DFT results

formula, space group, system, theory, calculated bandgap energy [eV], experiment
HfZrS4, P2/m, "+2% biaxial strain in the (100) plane, other dimensions held", GW (G0W0@PBE), 1.75, -
SnV2SiH2, No. 25, -, DFT-PBEsol, 0.00, -
delta-HAlO2, No. 58, -, r2SCAN+D3(BJ), 7.01, -
WS2, P63/mmc, -2% biaxial strain in the (0001) plane, PBE+D3(BJ), 0.92, "WS2 (layered van der Waals crystal, P63/mmc): band gap = 1.4 eV (300 K, ionic liquid-gated ambipolar transistor transfer curves)"